Computed values

r²SCAN gives TiN (fixed ZrN cell) a DOS within ~0.2 eV of EF of 0.591 states/eV per atom and an average Fermi velocity of 5.450 10⁵ m/s.

revPBE+D3 predicts that a 2D form of SnSb2Te4 (under an in-plane biaxial strain of +1.5%) has a hole eff. mass (directional harmonic avg.) of 0.536 m_e.

GGA-PBEsol predicts that AgHF2 in R-3m (remark: doubtful) has a hole eff. mass (directional harmonic avg.) of 5.069 m_e.

LDA predicts that ZrBeSi in P6_3/mmc has a computed band-gap energy of 0.0 eV.

GGA-PBE gives CdSe in F-43m (fixed CdS cell) a computed direct band gap of 0.855 eV. In experiments on unstrained CdSe (zincblende, F-43m), the band gap is 1.7 eV (300 K).

GGA-PBE gives Cs2PtCl6 in Fm-3m (under uniaxial strain of +1.5% in the [001] direction) an εs of 6.

LAK gives w-BN in P6_3mc a volume per atom of 6 A^3/atom. In the lab, BN (F-43m) shows a volume of 5.91 Å³/atom (diffraction).

LDA gives AgAlTe2 in I-42d (under uniaxial strain of +3% in the [100] direction, other dimensions fixed) an E_strain of 5.712 meV/atom and a uniaxial tensile stress (negative in compression) of 2.073 GPa.

PET-OMat-S+D3(BJ) (machine-learned potential) gives Al12P6As3BiSb2 in P1 a lowest zone-centre optic mode frequency (negative when imaginary) of 36.77 cm^-1.

GGA-PBEsol predicts that RbV2O5 in Pmmn has an E_f of -2.4 eV atom⁻¹.

GGA-PBEsol predicts that V2ZrTiN4 in Pmm2 has an E_f of -1.5 eV atom⁻¹.

MACE-MPA-0 (machine-learned potential) gives Pb2SiC in R3m (remark: doubtful: it relaxed to a cell whose proportions differ from the given one's by over 8%) a C11 of 41.24 GPa, a C12 of 21.11 GPa, a C13 of 6.91 GPa, a C33 of 49.36 GPa and a C44 of -0.09 GPa.

GGA-PBE gives GeSi3 in R3m ((0001)-plane biaxial strain: +1.5%) an a-axis length of 3.978 Å, a cell parameter along the c axis of 19.08 Å, a crystallographic density Dx of 2.988 g cm⁻³, a mean NN distance of 2.397 Å, a minimum first-shell distance around Si of 2.369 Å and a maximum distance from Si to its first-shell neighbors of 2.436 Å.

HSE gives Sc2InAlGaN5 in Cm (+3% biaxial strain in the (001) plane) a computed band-gap energy of 2.9 eV.

HSE06@PBE predicts that YAgO2 in P6_3/mmc (+3.6% equibiaxial strain in (0001), other strain components zero) has a computed band-gap energy of 3.7 eV.

SevenNet-0 (machine-learned potential) gives Na3CuO3 in P4_2/mnm ((110)-plane biaxial strain: +1.5%) a volume per atom of 14 A^3/atom. Experiment gives unstrained Na3CuO3 (Cmce) a volume of 12.85 Å³/atom (diffraction).

revPBE+D3(BJ) gives a sheet of LiSbSeTe an E_f of -0.4 eV atom⁻¹.

SCAN gives ZrSnSe4 in Cmmm a DOS within ~0.2 eV of EF of 0.150 states/eV per atom.

GGA-PBE predicts that NaCl-type SnAs has an incompressibility of 64 GPa.

GGA-PBEsol gives Mo2Re in Fmmm ((001)-plane biaxial strain: -2%) a volume per atom of 15 A^3/atom.

GGA-PBEsol predicts that SrHfO3 in Cmcm (+1% uniaxial strain along [100], other dimensions held) has a computed band-gap energy of 3.8 eV. In the lab, unstrained SrHfO3 (cubic perovskite, Pm-3m) shows a band gap of 6.1 eV.

PET-OMAD-S+D3(BJ) (machine-learned potential) predicts that Ba2ZrTiO6 in P4mm (at a pressure of 6 GPa) has a volume per atom of 13 A^3/atom.

PET-OMat-S (machine-learned potential) predicts that Au2CuIn3Sn6 in P3m1 has a C44 of 14.28 GPa.

PBEsol+D3(BJ) predicts that CdF2 in P3_121 has a volume per atom of 13 A^3/atom. In the lab, CdF2 (Fm-3m) shows a volume of 13.03 Å³/atom (diffraction).